First-principles data

We ran r²SCAN on Ba3Tm4O9 (No. 155) and found that its ΔE_f is -3.56 eV atom⁻¹. We ran r2SCAN+rVV10 on the (301) surface of Sb2S3 (Pnma) and found that its surface energy is 0.28 J m-2. We ran HSE06 on Zn5In2S8 (I-4m2) and found that its calculated band gap E_g is 2.63 eV. In the lab, Zn5In2S8 (P3m1) shows a band gap of 2.88 eV (powder, diffuse reflectance). When Zn2PN3 (No. 36) is calculated with optB86b-vdW, the net magnetization is 0.00 μ_B/atom. When Ag2InAlSe4 (I-4) is calculated with Boltzmann equation in r2SCAN+rVV10, the coherence fraction κ_C/(κ_P + κ_C) at 300 K from r2SCAN BTE calculations is 23.78 %, the max-to-min anisotropy ratio of the phonon thermal conductivity at 300 K from r²SCAN BTE calculations is 1.23, the lattice contribution to the thermal conductivity along the least conducting axis at 300 K, calculated by solving the BTE with the r²SCAN functional is 0.44 W m⁻¹ K⁻¹, the average relative linewidth ⟨Γ/ω⟩ at 300 K from the r2SCAN phonon Boltzmann equation is 6.05 % and the isotropically averaged lattice contribution to the thermal conductivity at 300 K (vdW-corrected r2SCAN) is 0.505 W m⁻¹ K⁻¹. When CuPN2 (No. 122) is calculated with r2SCAN+rVV10, the ΔE_f is -0.33 eV atom⁻¹. We ran the bands' velocities (r2SCAN, with PBEsol's spin-orbit correction) on Ti4TaC4 (No. 87) and found that its Drude plasma frequency from r2SCAN, SOC-corrected where applicable is 3.70 eV. When CsLaZnTe3 (Cmcm) is calculated with r2SCAN+rVV10 (remark: without LO-TO splitting), the ω_max(Γ) is 185 cm⁻¹. We ran r2SCAN+rVV10 on La2ZnO4 (Cmce) and found that its G-modulus is 65 GPa and its elastic modulus (E) is 169 GPa. We ran r2SCANh on hexagonal delafossite YCuO2 and found that its calculated band gap E_g is 3.70 eV. Measurements on YCuO2 (phase not stated) find an optical gap of 3.5 eV. We ran Meep, on r2SCAN+U with the gap of HSE06 on MgV2O6 (P-1) (gap: HSE06, wavelength: 225, period: 91, width: 27, height: 136) and found that its wire-grid extinction ratio (ER) at λ = 225 nm is 34.9 dB and its transmission of the wire grid at 225 nm is 45 %. We ran r²SCAN on Pr2Au3In5 (No. 36) and found that its bulk modulus is 81 GPa.